At the PET-MAD-S 1.6 (machine-learned potential) level, TiSn$_{3}$S$_{7}$Te (R3m) (under biaxial strain of -0.75% in the (0001) plane) shows a volume per atom of 23.9 Å^3/atom.

According to optB88-vdW, La$_{2}$Cl$_{3}$I$_{3}$ (Amm2) (+0.75% uniaxial strain parallel to [100]) has a volume per atom of 32.7 Å^3/atom.

At the GGA-PBEsol level, monoclinic AlNbO4 (C2/m) (-0.5% uniaxial strain along [001]) shows a volume per atom of 11.8 Å^3/atom.

According to GGA-PBEsol, D022 TaGa$_{3}$ has a volume per atom of 15.4 Å^3/atom. When it is measured, the volume is 16.05 Å³/atom (diffraction).

At the PET-OMat-S+D3(BJ) (machine-learned potential) level, LuF$_{3}$ (P$\bar{3}$m1) (at a pressure of 4 GPa) shows a volume per atom of 13.1 Å^3/atom.

At the r2SCAN meta-GGA level, CdZn2O3 (Imm2) shows a volume per atom of 13.1 Å^3/atom.

According to GGA-PBEsol, La$_{3}$Co$_{2}$ (R$\bar{3}$) has a volume per atom of 23.0 Å^3/atom.

According to rigid-ion Morse (force field), Mg$_{5}$ZnO$_{6}$ (P$\bar{3}$m1) has a volume per atom of 9.4 Å^3/atom.